DFT results

Within GGA-PBEsol, AlGeP (P3m1) is found to have a C13 of 38.87 GPa, a C33 of 161.0 GPa, a C44 of 40.58 GPa, a Poisson's ratio (Voigt–Reuss–Hill average) of 0.254, an empirical Vickers hardness estimate of 7.082 GPa and a longitudinal sound speed in the polycrystalline material of 6.475 km s⁻¹.
Within SevenNet-0 (machine-learned potential), W3Ta2Zr (P4/mmm, #123) is found to have a bulk modulus B of 222 GPa.
Within GGA-PBEsol, CdCa2Se3 (Immm, #71) is found to have a formation enthalpy of -1.28 eV per atom.
RbK2Cu3Cl6 (C2/m) was studied in GGA-PBEsol, where its G_Hill equals 1.37 GPa, its Young's modulus (Voigt–Reuss–Hill average) equals 3.94 GPa, its highest Gamma-point phonon wavenumber of the calculated cell equals 426.3 cm-1, its formation energy referenced to the R-3m phases of KCuCl2 and RbCuCl2 equals 0.414 meV per atom, its Poisson's ratio (Voigt–Reuss–Hill average) equals 0.438 and its longitudinal sound speed in the polycrystalline material equals 2.410 km s⁻¹.
ordered Cd0.25Zn0.75Te (R3m, #160) was studied in GGA-PBEsol, where its volume equals 29.4 Å3/atom.
Within r²SCAN, Al2B3N5 (Imm2, #44) (6 GPa) is found to have a volume of 7.4 Å3/atom.
GeSb2Se4 (R-3m, #166) (0.5 GPa) was studied in r2SCAN+rVV10, where its volume equals 25.4 Å3/atom.
Within r²SCAN, VInCaF6 (P312, #149) (uniaxial strain ∥ [0001]: -0.75%) (remark: without LO-TO splitting) is found to have a highest-frequency Γ mode without LO–TO splitting of 500 cm-1.
Li5NI2 (Immm, #71) was studied in GGA-PBEsol, where its density equals 3.185 g/cm³, its average nearest-neighbor distance ⟨d_NN⟩ equals 2.155 angstrom, its unit-cell parameter a equals 4.035 angstrom, its lattice parameter b equals 6.393 angstrom, its lattice constant c equals 12.23 angstrom and its mean I-site bond distance (CN = 6) equals 2.884 angstrom.
Within GGA-PBEsol, Pd3V (Pm-3m, #221) (+0.8% isotropic strain within the (111) plane) (remark: not the ground state) is found to have a volume of 14.3 Å3/atom. As measured, unstrained Pd3V (I4/mmm) has a volume of 14.34 Å³/atom (diffraction).
SnCdO3 (Cmcm, #63) was studied in WC, where its m_e* equals 0.14 m_0.
Within DFT-LDA, PbGe5Si2 (P3m1, #156) (remark: doubtful: it includes the strain energy of another functional's geometry) is found to have a formation enthalpy of 0.14 eV per atom.
CsRbHCl (R3m) was studied in PET-OMat-S (machine-learned potential), where its C44 equals 8.13 GPa, its Poisson's ratio (Voigt–Reuss–Hill average) equals 0.260, its longitudinal sound speed in the polycrystalline material equals 2.538 km s⁻¹, its aggregate shear-wave velocity V_S equals 1.445 km s⁻¹ and its elastic Debye temperature θ_D equals 144.9 K.
Ti2N2O (C2/m) was studied in HSE, where its unit-cell parameter a equals 9.605 angstrom, its lattice parameter b equals 3.986 angstrom, its lattice constant c equals 6.147 angstrom, its density equals 4.306 g/cm³, its average nearest-neighbor distance ⟨d_NN⟩ equals 1.929 angstrom and its β (conventional cell) equals 113.7 °.
Within r2SCAN+D3(BJ)-ATM+SOC, Sc2HgSeTe3 (P1, #1) is found to have a formation enthalpy of -0.95 eV per atom.
Within GGA-PBEsol, CuLi4NBrCl (Imm2, #44) is found to have a bulk modulus B of 38 GPa.